Q: What does PBEsol, quasi-harmonic to first order give for Ga2HfO4 in P2/m?
A: The mean linear thermal expansion at 300 K by PBEsol is 2.8 10⁻⁶/K, the mean linear thermal expansion from 300 to 1000 K by PBEsol is 4.0 10⁻⁶/K and the mean Grüneisen parameter at 300 K by PBEsol is 0.41.

Q: What does HSE06 give for double perovskite Ba₂MgMoO₆?
A: The energy of formation is -2.7 eV per atom.

Task: estimate the PBEsol+DMFT at 600 K result for B2 Mn1 O4 in #4 (double counting: following, kelvin: 600).
Answer: magnetic ions' share of the states at the poorer edge of the gap by DMFT, taken as 0 if there is no gap or a wide band sets it 61 % and mean lasting moment of the Mn atoms by DMFT 4.9 μB

Task: estimate the HSE06 result for Bi1 K3 O8 V2 in #164.
Answer: theoretical least direct gap 4.51 eV

Q: What does r²SCAN give for Co4 Gd3 Si6 Zn2 in #139?
A: The bulk modulus is 122 GPa.

Task: estimate the GGA-PBE result for O10 Pb2 S7 in #5.
Answer: density 3.53 g/cm³, energy above competing phases 36 meV/atom and cohesive energy 4.12 eV/atom

Task: estimate the G0W0@r2SCAN, before the exciton result for B2 F2 O3 Sr1 in #185.
Answer: theoretical band gap by G0W0, before the exciton 10.86 eV

Task: estimate the r²SCAN result for H7 K1 Rh1 Tl1 in #8.
Answer: net moment 0.0 μB per atom

In experiments on Cr1 Sn2 (Fddd), the volume is 19.68 Å³/atom (diffraction).
Task: estimate the GGA-PBE result for Cr1 Sn2 in #15.
Answer: volume 21 Å³ per atom

Q: What does r²SCAN give for Zr5Ge3Si in P63/mcm?
A: The energy of formation is -0.9 eV per atom.

Q: What does r²SCAN give for ScMgMnCo3 in R3m?
A: The net moment is 1.2 μB per atom.

Q: What does r²SCAN give for Cs2InSbI6 in C2/m?
A: The density is 4.37 g/cm³, the energy above competing phases is 62 meV/atom and the cohesive energy is 2.39 eV/atom.

Q: What does r²SCAN give for gallium(II) oxide in #44?
A: The energy of formation is -1.7 eV per atom.

Task: estimate the r²SCAN result for B4 Mn1 Ti1 in #191.
Answer: volume 8 Å³ per atom

Task: estimate the r²SCAN result for B6 U1 W2 in #166.
Answer: volume 10 Å³ per atom

Task: estimate the r2SCAN+rVV10 result for AgCuSe in Pnma.
Answer: energy of formation -0.1 eV per atom

Q: What does HSE06 give for cobaltic sulfide in #167?
A: The theoretical band gap is 0.7 eV.

Task: estimate the r²SCAN result for MnSnP2 in I-42d.
Answer: largest atomic moment 3.97 μB, magnetisation 0.00 T and lead of parallel spins over the best other order -151 meV per magnetic atom

Task: estimate the r²SCAN result for Eu1 O3 Sc1 in #161.
Answer: energy of formation -3.5 eV per atom

Task: estimate the r²SCAN result for Ca3 Si2 Zn4 in #8 (spin-restricted).
Answer: energy of formation -0.4 eV per atom

Task: estimate the r²SCAN result for Ir1 Os1 Ti2 in #225 (spin-restricted).
Answer: volume 15 Å³ per atom

Q: What does GGA-PBEsol give for Cs4MnS4 in P-1 (compare: mixture)?
A: The band gap in PBEsol is 1.16 eV.

Task: estimate the GGA-PBE result for Ge2 Ho1 Pt2 in #139.
Answer: volume 19 Å³ per atom

Task: estimate the r²SCAN result for N4 U2 V1 in #139.
Answer: energy of formation -1.4 eV per atom

Q: What does r2SCAN+U with independent particles and r2SCAN+U's gap, at long wavelengths give for Co1 Mn1 O3 in #148 (gap: own, wavelength: 589, thickness: 500)?
A: The long-wave refractive index by independent particles is 2.77 and the long-wave birefringence by independent particles is 0.117.

Task: estimate the r2SCANh result for TiSi2O6 in C2.
Answer: energy of formation -3.1 eV per atom

Q: What does PBEsol+DMFT at 600 K with a fixed double counting give for Ca1 Cu3 O12 V4 in #204 (double counting: fixed, kelvin: 600)?
A: The magnetic ions' share of the states at the poorer edge of the gap by DMFT, taken as 0 if there is no gap or a wide band sets it is 0.0 %.

Task: estimate the GGA-PBE result for Au3 Hg1 Pd4 in #229.
Answer: energy of formation -0.1 eV per atom

Task: estimate the r²SCAN result for KBiFeOsO6 in R3.
Answer: theoretical band gap 0.8 eV

Q: What does HSE06 give for Al2 Mg1 Se4 in #166?
A: The theoretical band gap is 2.1 eV.

Q: What does r2SCAN+rVV10 give for vanadium(II) iodide in #10?
A: The largest atomic moment is 2.68 μB, the magnetisation is 0.37 T and the lead of parallel spins over the best other order is 1 meV per magnetic atom.

Task: estimate the r²SCAN result for Gd1 Pd1 Pt4 in #216.
Answer: largest atomic moment 7.05 μB, magnetisation 0.79 T, size of the spin polarisation at Fermi level 23 % and lead of parallel spins over the best other order 6 meV per magnetic atom